Simulation summary

HSE06 gives PdAuCoSn2 (space group P3m1) a B_0 of 131 GPa.
sX-LDA gives L12 Pt3Ga (space group Pm-3m) a DOS near E_F (about ±0.2 eV) of 0.520 states/eV per atom.
PBEsol gives YSc3O8 (space group Cm) a Debye temperature (elastic) of 636.4 K.
HSE06 gives TlInS (space group Cmcm) (constrained to the KInS lattice) a DOS near E_F (about ±0.2 eV) of 0.088 states/eV per atom.
PBEsol gives V3Mo2 (space group R-3m) (ε_[0001] = -2.25%, uniaxial) a DOS near E_F (about ±0.2 eV) of 0.945 states/eV per atom, a strain energy of 2.878 meV/atom and a stress along the uniaxial loading direction (positive for tension) of -2.497 GPa.
r2SCAN predicts that Ti2Te (space group P6_3/mmc) (constrained to the Pt2Te lattice) (remark: without LO-TO splitting) has a maximum zone-center phonon frequency (no LO-TO splitting) of 282 cm^-1.
r2SCAN gives CoPt4 (space group I4/m) a magnetic moment of 0.73 μB/atom.
GAM predicts that Al2PAs (space group P2_1/m) has a volume per atom of 22.8 Å3/atom.
PBEsol predicts that CaTiN2 (space group I-42d) has a volume per atom of 14.0 Å3/atom. Experimentally, CaTiN2 (Pmmn) has a volume of 13.41 Å³/atom (293 K, diffraction).
PBEsol predicts that InAlBAs3 (space group Pmn2_1) (remark: doubtful: the gap is so narrow that the bands may be inverted) has a direction-averaged hole mass m_h (harmonic mean) of 0.130 mₑ.
RPA@PBEsol gives Heusler MnCo2Sb (space group Fm-3m) (remark: doubtful: it includes the strain energy of another functional's geometry) a formation energy per atom of -0.14 eV atom⁻¹.
LAK predicts that Ru10SiGe (space group C2/m) (remark: doubtful: it includes the strain energy of another functional's geometry) has a formation energy per atom of 0.06 eV atom⁻¹.
MS2 predicts that CsPbSbBr6 (space group P312) (remark: doubtful: it includes the strain energy of another functional's geometry) has a formation energy per atom of -1.09 eV atom⁻¹.
vdW-DF3-opt1 predicts that CdI2-type hafnium diselenide (ε_[1-100] = +0.8%, uniaxial) (remark: without LO-TO splitting) has a maximum zone-center phonon frequency (no LO-TO splitting) of 215 cm^-1.
PBEsol gives Al2O3 (space group R-3) a C33 of 338.8 GPa, a C44 of 96.08 GPa, a Poisson's ratio (Hill) of 0.228, a polycrystalline P-wave velocity of 9.980 km/s, a transverse wave speed c_T in a polycrystalline solid of 5.923 km/s and a Debye temperature (elastic) of 938.9 K. In experiments on Al2O3 (R-3c), the Poisson's ratio is 0.23 (ceramic, sintered). In experiments on Al2O3 (phase not stated), the longitudinal speed of sound is 10.88 km/s (polycrystal, 194.65 K, ultrasonic), the transverse speed of sound is 6300 m/s (direct shear wave propagation) and the Debye temperature is 1032 K (298 K).
rVV10 gives BeMgSn2As4 (space group I-42m) a B_0 of 53 GPa.